PBEsol predicts that ZrSc2Pt3Pd3In3 (Imm2) (+1% biaxial strain in the (100) plane) (remark: without LO-TO splitting) has a maximum zone-center phonon frequency (no LO-TO splitting) of 220 cm^-1.
PBEsol gives orthorhombic InBPAs (Pmm2, No. 25) (remark: without LO-TO splitting) a maximum zone-center phonon frequency (no LO-TO splitting) of 602 cm^-1.
r2SCAN+D3(BJ) predicts that tetragonal Pd5SnSe2 (I4/mmm, No. 139) (-1.5% biaxial strain parallel to (001)) (remark: without LO-TO splitting) has a maximum zone-center phonon frequency (no LO-TO splitting) of 233 cm^-1.
r2SCAN predicts that Ca2NiPtGa (Imm2) (at 4.5 GPa) (remark: without LO-TO splitting) has a maximum zone-center phonon frequency (no LO-TO splitting) of 249 cm^-1.
r2SCAN gives cubic Fe2NiSn (F-43m, No. 216) (remark: without LO-TO splitting) a maximum zone-center phonon frequency (no LO-TO splitting) of 246 cm^-1.
r2SCAN gives orthorhombic Nb3Mn (Cmmm, No. 65) (remark: without LO-TO splitting) a maximum zone-center phonon frequency (no LO-TO splitting) of 241 cm^-1.
r2SCAN+D3(BJ) gives WV2S2Se4 (Cm) (on the lattice of WMo2S2Se4) (remark: without LO-TO splitting) a maximum zone-center phonon frequency (no LO-TO splitting) of 404 cm^-1.
In the lab, YVO4 (I41/amd) shows a highest zone-centre phonon of 892 cm⁻¹ (Raman scattering). r2SCAN gives zircon-type YVO4 (remark: without LO-TO splitting) a maximum zone-center phonon frequency (no LO-TO splitting) of 916 cm^-1.
r2SCAN+D3(BJ) predicts that trigonal VTaCSe2 (P3m1, No. 156) (remark: without LO-TO splitting) has a maximum zone-center phonon frequency (no LO-TO splitting) of 589 cm^-1.
r2SCAN predicts that rhombohedral LuLiSTe (R-3m, No. 166) (remark: without LO-TO splitting) has a maximum zone-center phonon frequency (no LO-TO splitting) of 316 cm^-1.
LDA predicts that hexagonal TeAsI (P63mc, No. 186) (remark: without LO-TO splitting) has a maximum zone-center phonon frequency (no LO-TO splitting) of 224 cm^-1.
SevenNet-0 (machine-learned potential) predicts that Heusler NbRu2Al (+0.8% uniaxial deformation along [001]) (remark: without LO-TO splitting) has a maximum zone-center phonon frequency (no LO-TO splitting) of 261 cm^-1.